Simulation summary

According to LDA, CdZnGeO4 in Pmma (remark: doubtful) has a hole mass (harmonic mean over directions) of 2.678 m_e.

At the r2SCAN level, a (110) slab of AgNaO in F4̄3m (9.9 Å film) shows an electron affinity of 3.29 eV.

At the LDA level, a (110) slab of Cu₄OS in P4̄3m (6.4 Å film) shows an electron affinity of 4.92 eV.

At the r2SCAN level, rutile vanadium dioxide in P4₂/mnm shows a density of states within about 0.2 eV of the Fermi level of 0.464 states/eV per atom, a spin polarisation near the Fermi level of 100 % and a largest spin moment on one atom of 1.126 μB.

According to PET-OMat-S (machine-learned potential), thallium metavanadate in R3̄ has a volume of 25.0 Å³/atom.

At the HSE06@PBE level, an isolated sheet of ordered Sn₀.₅Ge₀.₅Sb₂Te₄ in C2/m (1 layer) shows an electron affinity of 3.98 eV.

According to PET-OMAD-S (machine-learned potential), KLiAg6Se4 in Cm has a volume of 22.5 Å³/atom.

At the vdW-DF level, Al substituting for In (next to 3 In and 11 Li) in Li5In4 in P-3m1 (1 in 16) (remark: doubtful: it includes the strain energy of another functional's geometry) shows a substitution energy of 0.13 eV.

At the LDA level, silicon carbide in P6̄m2 shows a volume of 13.2 Å³/atom. When SiC (R3m) is measured, the volume is 10.33 Å³/atom (diffraction).

At the PBE+D3 level, a neutral Bi vacancy in a sheet of BiInBr6 (under +2.4% of biaxial strain in its plane, 32-atom cell) shows an electron affinity of 6.29 eV.

According to HSE06, ordered In₀.₆Ga₀.₂Al₀.₂Sb in R3m has a calculated smallest direct gap of 0.275 eV.

At the SevenNet-l3i5 (machine-learned potential) level, NiTaSi in F4̄3m shows a formation energy of -0.44 eV/atom.

At the optB88-vdW level, the (11-20) surface of SnSiGe2 in R3m (4.1 Å film, hydrogen-capped) shows an ionization energy of 4.86 eV.

According to PBE, a (112̄0) slab of NdNaS₂ in R3̄m (4.1 Å film) has a largest spin moment on one atom of 2.996 μB.

According to PBEsol, PbSn₂Si in Pmm2 has a lattice constant a of 4.446 Å, a lattice constant b of 4.499 Å and a lattice constant c of 6.388 Å.

According to PBE, C15 CuBe₂ has a lattice constant a of 6.005 Å. Measurements on it find a = 5.952 Å (MgCu2 type, Cu-rich).